## ScZr2H5 in P3m1
r²SCAN results
volume: 10.1 Å³ per atom

## KNa2Sb in Fm-3m
GGA-PBE results
net magnetic moment: 0.00 μB per atom

## Ca2YTaO6 in P21/c
HSE06 results
formation energy: -3.29 eV per atom

## caustic soda in P4122
GGA-PBE results
net magnetic moment: 0.00 μB per atom

## La5Sn4 in P63/mcm
GGA-PBE results
volume: 32.5 Å³ per atom
experiment: La5Sn4 (Pnma): volume = 32.83 Å³/atom (diffraction)

## NbBr4F in I-4
vdW-DF-cx results
net magnetic moment: 0.00 μB per atom

## NiIr4 in I4/mmm
r²SCAN results
net magnetic moment: 0.00 μB per atom

## LiTlSnTe2 in P4/nmm
HSE06 results
computed least direct gap: 1.01 eV

## NaSrFe2O6 in Fm-3m, transition: Curie
PBE force theorem, Monte Carlo results
Curie temperature by the force theorem: 376 K

## (CNCl)(CCl4) in P21/m
r2SCAN+rVV10 results
net magnetic moment: 0.00 μB per atom

## Li3WO3F3 in P21/m
r2SCAN+rVV10 results
formation energy: -2.77 eV per atom

## RbNa(NO3)2 in Cm
r²SCAN results
formation energy: -1.00 eV per atom

## ordered PdBr0.5Cl1.5 in P-1
r2SCAN+rVV10 results
volume: 23.9 Å³ per atom

## Na3Fe4O8 in R-3m
r²SCAN results
formation energy: -1.67 eV per atom

## Cr3O4(OH)F in Cm
r²SCAN results
remark: the magnetic order is undecided
net magnetic moment: 0.80 μB per atom

## Mg3Ni2Sb in Fd-3m
r²SCAN results
formation energy: -0.25 eV per atom

## half-Heusler ScNiSb
GGA-PBE results
computed band gap: 0.28 eV
experiment: band gap = 0.38 eV (Arrhenius fit of resistivity)

## VMo2N3 in P63/mmc
r²SCAN results
computed band gap: 0.00 eV

## chalcopyrite zinc tin diphosphide in I-42d
the RPA on formation and cohesion (on PBEsol's orbitals) results
cohesive energy by the RPA: 2.99 eV per atom

## La2Ni5B4 in C2/m
r²SCAN results
volume: 12.6 Å³ per atom
experiment: volume = 12.73 Å³/atom (diffraction)

## La2ZrS5 in Pmc21
r²SCAN results
computed band gap: 1.04 eV

## Sm2Mg3Tl in R-3m
GGA-PBEsol results
energy to lift an f electron into the empty bands, in the Hubbard-I limit: 5.4 eV

## LuBi2O4Cl in P4/mmm
HSE06 results
net magnetic moment: 0.00 μB per atom

## NiTi3S6 in R-3
GGA-PBE results
shear modulus: 47 GPa
Young's modulus: 115 GPa

## Na3Cu3P2 in R-3m
HSEsol results
net magnetic moment: 0.00 μB per atom

## potassium triiodide in P4/mmm
HSE06 results
computed least direct gap: 1.64 eV

## thiospinel CuZr2S4
r2SCAN+rVV10 results
volume: 19.9 Å³ per atom

## VCo2Pt2 in I4/mmm
r²SCAN results
remark: the magnetic order is undecided
net magnetic moment: 0.00 μB per atom

## InPaO4 in I41/amd
r²SCAN results
formation energy: -2.96 eV per atom

## yttrium oxide iodide in P4/nmm
r²SCAN results
volume: 24.6 Å³ per atom

## GeH2Br2 in P-1
r2SCAN+D4 results
density: 3.31 g/cm³
energy above competing phases: 37 meV/atom

## Li3AlS3 in Cc
r2SCAN+rVV10 results
computed least direct gap: 4.66 eV